First-principles data

Fe12Er2P7 (P-6) by GGA-PBE → lattice constant a 8.933 Å, lattice constant c 3.630 Å
V2H (C2/m) by r2SCAN meta-GGA (remark: doubtful: it includes the strain energy of another functional's geometry) → formation energy -0.18 eV/atom
Al3Y2Sc3N8 (Cm) by GLLB-SC → electron effective mass 0.56 m_e
SiC (P-6m2) by PET-OMat-S (machine-learned potential) → volume 9.1 Å³/atom [lab value: SiC (R3m): volume = 10.36 Å³/atom (diffraction)]
SnMg2SiN4 (I-4), +2% equibiaxial strain in (001) by GGA-PBEsol → volume 12.3 Å³/atom
CrTiCN (R3m), -3% biaxial strain in the (0001) plane, other dimensions held by optB88-vdW (remark: doubtful) → largest spin moment on one atom 0.835 μB
tungsten(IV) sulfide, sheet, uniaxial strain εxx = +3%, x ∥ shortest lattice vector by GGA-PBE → ionization potential 5.65 eV
Ta3NbC2 (Cm) by MACE-MPA-0 (machine-learned potential) → volume 13.9 Å³/atom